ZnNa₄Sb₂ in R-3m was studied in DFT-r2SCAN, where its atomic volume equals 32.1 Å3/atom.
Al₂Ru₂Nd₂C in C2/m was studied in PET-OMat-S (machine-learned potential), where its atomic volume equals 19.5 Å3/atom.
Cd₃PbSeTe₃ in Pmm2 (biaxially strained by +1% in the (001) plane) was studied in DFT-HSE06, where its atomic volume equals 36.7 Å3/atom.
Within MACE-MPA-0+D3(BJ) (machine-learned potential), auric chloride (AuCl₃) in P2₁/c is found to have an atomic volume of 27.0 Å3/atom. Experiment gives it a volume of 26.81 Å³/atom (diffraction).
Hf3ZrPd4Ge4 in Pm (-0.5% biaxial strain in the (001) plane) was studied in DFT-PBEsol, where its atomic volume equals 16.4 Å3/atom.
Within DFT-PBEsol, ordered In₀.₇₅Al₀.₂₅As in Pm (ordered P1 structure with 42% unlike-atom pairs) is found to have an atomic volume of 26.8 Å3/atom.
Al4P3As in R3m was studied in DFT-PBEsol, where its atomic volume equals 21.0 Å3/atom.
Within DFT-r2SCAN, AgPdLa₂O₆ in R-3 is found to have an atomic volume of 13.3 Å3/atom.
Within r²SCAN+SOC, Cu₅Ir in R32 (biaxially strained by -2.25% in the (10-10) plane) is found to have an atomic volume of 11.9 Å3/atom.
Within r²SCAN+SOC, AlMg₄Ca₅ in P4/mmm is found to have an atomic volume of 30.1 Å3/atom.
Within DFT-r2SCAN, Mn2Au5 in C2/m (spins alternating (010) planes) is found to have an atomic volume of 17.0 Å3/atom. When Mn2Au5 (C2/m) is measured, the volume is 16.67 Å³/atom (diffraction).
Sr6TaO8 in Fm-3m (-3% biaxial strain in the (001) plane) was studied in MS-PBEl, where its atomic volume equals 17.5 Å3/atom.
Within DFT-HSE06, NbAg₃S₃Se in R3m is found to have an atomic volume of 29.1 Å3/atom.
BeHg₃S₂Se₂ in Cmm2 was studied in LAK, where its atomic volume equals 25.5 Å3/atom.
Ni₂Y₂CGe₂ in C2/m (under 4 GPa pressure) was studied in PET-MAD-S 1.6 (machine-learned potential), where its atomic volume equals 15.6 Å3/atom.
MnMg₃O₄ in Pmmm was studied in DFT (LDA), where its atomic volume equals 9.3 Å3/atom.
Within DFT-r2SCAN, MnAgNaTe₂ in Cm is found to have an atomic volume of 27.6 Å3/atom.
Within DFT-r2SCAN, MnRhAu in P4/nmm is found to have an atomic volume of 15.4 Å3/atom.
FePd4Zn in P4/mmm was studied in PET-OMat-S (machine-learned potential) (remark: not the ground state), where its atomic volume equals 14.6 Å3/atom.
Mg4Pt2PdAg in R-3m was studied in HISS, where its atomic volume equals 16.2 Å3/atom.
Within MACE-MPA-0 (machine-learned potential), RuSi2 in Immm (remark: doubtful: it relaxed to a cell whose proportions differ from the given one's by over 8%) is found to have an atomic volume of 14.1 Å3/atom.
Within DFT (LDA), VTiGe₂ in Pmm2 (biaxially strained by +3% in the (100) plane) is found to have an atomic volume of 14.9 Å3/atom.
Within LAK, Ti₂Ca₂O₅ in P4/mmm is found to have an atomic volume of 12.4 Å3/atom.
Within SevenNet-l3i5 (machine-learned potential), MoHf₄Si₃ in I4/mcm is found to have an atomic volume of 17.5 Å3/atom.